First-principles data

Q: What does rev-vdW-DF2 give for WNb4CN4 (space group P-6m2)?
A: The volume is 10.9 Å^3/atom.

Task: estimate the DFT (LDA) result for SnSi4Ge5 (space group R3m).
Answer: volume 21.8 Å^3/atom

Q: What does r2SCAN+rVV10 give for K2Na2SSe (space group P4mm)?
A: The volume is 28.3 Å^3/atom.

Task: estimate the DFT-HSE06 result for CdHg3S2Se2 (space group Cmm2).
Answer: volume 27.6 Å^3/atom

Q: What does DFT-r2SCAN give for PbSnAcKSe4 (space group I-4m2)?
A: The volume is 30.7 Å^3/atom.

Task: estimate the PBEsol+U result for Cs3PO2S2 (space group Imm2).
Answer: volume 29.2 Å^3/atom

Task: estimate the DFT-PBEsol result for Co2TaTiSi2 (space group Amm2) (-1.2% biaxial strain in the (010) plane).
Answer: volume 12.8 Å^3/atom

Q: What does MS0 give for NbRhGe (space group F-43m) (+1.5% uniaxial strain along [110])?
A: The volume is 17.4 Å^3/atom.

Q: What does rVV10 give for W2ZrS5Se (space group Cm) (+0.75% biaxial strain in the (001) plane)?
A: The volume is 20.9 Å^3/atom.

Q: What does SCAN+rVV10 give for Ag2CaSe2 (space group P-3m1)?
A: The volume is 22.7 Å^3/atom.

Task: estimate the DFT-HSE06 result for SnMgPbS3 (space group Imm2).
Answer: volume 23.1 Å^3/atom

Task: estimate the DFT-r2SCAN result for HgMg3Se4 (space group R-3m).
Answer: volume 21.4 Å^3/atom

Task: estimate the PET-OMat-S (machine-learned potential) result for ilmenite-type ZnGeO3 (space group R-3) (-2.4% biaxial strain in the (0001) plane).
Answer: volume 10.0 Å^3/atom

Q: What does AM05 give for antiperovskite SnSr3O (space group Pm-3m) (+1.6% uniaxial strain along [001])?
A: The volume is 27.1 Å^3/atom.

Q: What does vdW-DF-cx give for CaZnPN (space group P4/nmm)?
A: The volume is 15.5 Å^3/atom.

Q: What does DFT-r2SCAN give for RbZnP (space group P-6m2)?
A: The volume is 26.1 Å^3/atom.

Task: estimate the rVV10 result for LuHBr2 (space group P63/mmc).
Answer: volume 21.4 Å^3/atom

Q: What does EAM (force field) give for CuNi (space group Pmma)?
A: The volume is 11.5 Å^3/atom.

Q: What does r2SCAN+D3(BJ) give for AlV3Nb2 (space group R-3m)?
A: The volume is 14.9 Å^3/atom.

Task: estimate the DFT-PBEsol result for PtScY (space group P4/nmm).
Answer: volume 22.5 Å^3/atom

Task: estimate the DFT-HSE06 result for MoPt2-type VPt2 (space group Immm) (-0.75% biaxial strain in the (010) plane).
Answer: volume 14.1 Å^3/atom
Experimentally, unstrained VPt2 (Immm) has a volume of 14.39 Å³/atom (diffraction).

Q: What does DFT-HSE06 give for Hg2Zn3SSe4 (space group R3m)?
A: The volume is 24.9 Å^3/atom.

Q: What does PET-OMat-S (machine-learned potential) give for Ir3Mg (space group Imm2) (-0.75% biaxial strain in the (001) plane)?
A: The volume is 14.6 Å^3/atom.

Task: estimate the GAM result for Ba4SbAs (space group Cmcm).
Answer: volume 44.2 Å^3/atom

Q: What does PET-OMAD-S (machine-learned potential) give for Mg3BN3 (space group P4/mmm)?
A: The volume is 10.7 Å^3/atom.
Experiment gives Mg3BN3 (P63/mmc) a volume of 12.46 Å³/atom (diffraction).

Task: estimate the PET-MAD-S 1.6 (machine-learned potential) result for CaSnN2 (space group P4/nmm).
Answer: volume 15.7 Å^3/atom

Task: estimate the HISS result for NiSi2 (space group Fm-3m).
Answer: volume 12.7 Å^3/atom
When it is measured, the volume is 13.17 Å³/atom (diffraction).

Q: What does Stillinger-Weber (force field) give for ZnHg4S5 (space group I-4m2)?
A: The volume is 24.0 Å^3/atom.

Q: What does SevenNet-l3i5 (machine-learned potential) give for PdLaCa (space group Cmcm)?
A: The volume is 31.2 Å^3/atom.

Task: estimate the DFT-r2SCAN result for TaLiNa2SSe3 (space group Cm).
Answer: volume 38.8 Å^3/atom

Q: What does DFT-r2SCAN give for KLiPdCl6 (space group P312) (-2.4% biaxial strain in the (11-20) plane)?
A: The volume is 26.1 Å^3/atom.

Q: What does PET-MAD-S 1.6 (machine-learned potential) give for GeTiO3 (space group R-3)?
A: The volume is 14.0 Å^3/atom.